Task: estimate the LDA (VWN) result for CoCu (P-6m2) (+1.5% biaxial strain in the (10-10) plane).
Answer: calculated VBM–CBM gap 0.00 eV

Task: estimate the HSE06@PBE result for α-Ga₂O₃ (biaxial ε∥ = +0.8%, (0001) plane).
Answer: calculated VBM–CBM gap 4.25 eV
In experiments on unstrained Ga2O3 (α, corundum, R-3c), the band gap is 5.1 eV.

Q: What does GGA-PBEsol give for Pb₂ZrSnO₆ (Pmm2)?
A: The calculated VBM–CBM gap is 2.29 eV.

Task: estimate the optB88-vdW result for corundum-type Mg₄Ta₂O₉.
Answer: calculated VBM–CBM gap 4.31 eV

Q: What does HSE06@PBE give for wurtzite MgO?
A: The calculated VBM–CBM gap is 4.99 eV.
In the lab, MgO (magnesia, Fm-3m) shows a band gap of 7.8 eV.

Q: What does HSE06 give for Mg₂HfGeO₆ (R3)?
A: The calculated VBM–CBM gap is 5.47 eV.

Task: estimate the HSEsol result for In₆AsSb₅ (P4̄m2).
Answer: calculated VBM–CBM gap 0.00 eV

Q: What does B3LYP give for ordered Al₀.₇₅Sc₀.₂₅N (P4̄3m) (+1.6% strain applied along the [110] axis)?
A: The calculated VBM–CBM gap is 4.98 eV.

Task: estimate the RPBE result for TaVCN (P31m) (+1.5% uniaxial strain along [11-20]).
Answer: calculated VBM–CBM gap 0.00 eV

Task: estimate the PBEsol+D3(BJ) result for Mg4GeSiO8 (P3m1).
Answer: calculated VBM–CBM gap 4.06 eV

Task: estimate the GGA-PBEsol result for HNiS₂ (Cmcm) (at the lattice parameters of HFeS₂).
Answer: calculated VBM–CBM gap 0.00 eV

Q: What does GGA-PBEsol give for ordered InAs₀.₅Sb₀.₅ (C222)?
A: The calculated VBM–CBM gap is 0.00 eV.
Measurements on InAs0.5Sb0.5 (alloy, zinc blende, F-43m) find a band gap of 0.11 eV (film, 5 K, magneto-infrared transmission).

Task: estimate the r²SCAN result for HfVTiO₆ (P3m1) (under 10 GPa pressure).
Answer: calculated VBM–CBM gap 0.00 eV

Task: estimate the rVV10 result for orthorhombic GeS (Pnma).
Answer: calculated VBM–CBM gap 1.33 eV
Experimentally, it has a band gap of 1.6 eV.

Task: estimate the PBE0 result for ordered AlP₀.₅Sb₀.₅ (P4̄m2).
Answer: calculated VBM–CBM gap 1.95 eV

Q: What does GGA-PBE give for A-La₂O₃ (biaxial ε∥ = +1.5%, (0001) plane)?
A: The calculated VBM–CBM gap is 3.72 eV.
In experiments on unstrained La2O3 (P-3m1), the band gap is 5.4 eV (single crystal, optical absorption edge).